DFT results

When intermetallic Sc3RhAu2 (P4/mmm) is calculated with PET-OMat-S (machine-learned potential), the formation energy is -0.87 eV/atom.
When FeCu4SeS3 (Cm) is calculated with DFT-HSE06, the theoretical band gap is 0.00 eV.
When tin on the copper site in intermetallic Pt7Cu (Fm-3m) (substitution level 1/4) is calculated with optB88-vdW (remark: doubtful), the density of states within about 0.4 eV of the Fermi level is 1.097 states/eV per atom.
When intermetallic NbAu2 (I4/mmm) is calculated with DFT-PBEsol, the volume is 16.9 Å³/atom. Experimentally, NbAu2 (P6/mmm) has a volume of 16.69 Å³/atom (diffraction).
When a sheet of TeSe2 (R-3m) (5 layers) is calculated with r²SCAN+D3(BJ), the electron affinity is 5.25 eV.
When a neutral interstitial hydrogen atom in RbTlC2O6 (R-3) (periodic cell with 30 atoms) is calculated with N12, the net spin moment of the cell is 0.998 μB and the largest spin moment on one atom is 0.298 μB.
When a (110) slab of intermetallic CrIrGa2 (Fm-3m) (d_slab = 10.7 Å) is calculated with DFT-PBEsol, the magnetic moment is 0.80 μB/atom.
When Ag substituting for Pd in LaYPd2 (P4/mmm) (1 in 16) is calculated with DFT-r2SCAN, the density of states within about 0.4 eV of the Fermi level is 0.748 states/eV per atom.